| compound | space group | case | theory | result | measured |
|---|---|---|---|---|---|
| rock-salt CaO | Fm-3m | -0.8% uniaxial strain along [111] | PBE0@PBE | computed band gap 6.34 eV | unstrained CaO (Fm-3m): band gap 7.0 eV |
| wurtzite CdTe | - | at 6 GPa | PET-MAD-S 1.6 (machine-learned potential) | volume 31.2 Å³/atom | CdTe (F-43m) at ambient pressure: volume 34.01 Å³/atom (diffraction) |